Computed values

[r2SCAN meta-GGA] rhombohedral LuRhO3 [R3c]: computed band gap = 1.40 eV; vs expt.: LuRhO3 (perovskite, Pnma): band gap = 2.2 eV (approximate)
[DFT (PBEsol)] tetragonal Zr11Ge5O32 [P-4], (101)-oriented surface: surface energy = 1.30 J/m²
[a learned potential, on slabs that it relaxed and DFT didn't] cubic SnMoO4 [P2_13]: mean surface energy of the equilibrium shape, from slabs that a learned potential relaxed and DFT didn't = 0.33 J/m², share of the equilibrium shape on its main form of face, from slabs that a learned potential relaxed and DFT didn't = 53 %, flatness of the equilibrium shape, from slabs that a learned potential relaxed and DFT didn't = 1, elongation of the equilibrium shape, from slabs that a learned potential relaxed and DFT didn't = 1, sphericity of the equilibrium shape, from slabs that a learned potential relaxed and DFT didn't = 0.93
[G0W0@r2SCAN] CdI2-type HfSe2, start: r²SCAN: least direct gap by G0W0 from r2SCAN = 2.59 eV, excess of the least direct gap over the band gap by G0W0 from r2SCAN = 1.03 eV; vs expt.: smallest direct gap = 2.02 eV (1T, reflectivity)
[r2SCAN meta-GGA] rhombohedral LaFe8Sc15S32 [R-3m]: volume = 21.0 Å³ per atom
[r2SCAN+rVV10] NaMo8Sb [P4/nmm]: density = 8.64 g/cm³, energy above competing phases = 80 meV/atom, cohesive energy = 5.20 eV/atom, states at Fermi level = 0.40 per eV per atom
[r2SCAN+U] Li6MnO4 [P42/nmc]: shear modulus = 55 GPa, Young's modulus = 137 GPa
[HSE06+D3] orthorhombic Rb2LiAlAs2 [Pmma]: computed band gap = 0.55 eV
[r2SCAN meta-GGA] orthorhombic ScPdB3 [Cmcm]: formation energy = -0.62 eV per atom
[r2SCAN meta-GGA] monoclinic Fe2Ag3B [P2_1/m], elements: metals: energy of the cheapest swap of two unlike atoms = 1.21 eV
[r2SCAN meta-GGA] tetragonal ThPt5Si [P4/mmm], (112)-oriented surface: work function = 4.59 eV
[r2SCAN meta-GGA] hexagonal NiCu4Zn [P-6]: magnetic moment = 0.00 μB per atom
[r2SCAN meta-GGA] CaZr4O4 [P2/m]: density = 5.23 g/cm³, energy above competing phases = 175 meV/atom, cohesive energy = 6.52 eV/atom, states at Fermi level = 0.28 per eV per atom
[r2SCAN meta-GGA] CeHfO4 [Fd-3m]: shear modulus = 97 GPa, Young's modulus = 254 GPa
[r2SCAN meta-GGA] orthorhombic Ca5La2O8 [Immm]: density = 4.21 g/cm³, energy above competing phases = 196 meV/atom, cohesive energy = 5.91 eV/atom
[HSEsol] cubic BeAl2O4 [Fd-3m]: magnetic moment = 0.00 μB per atom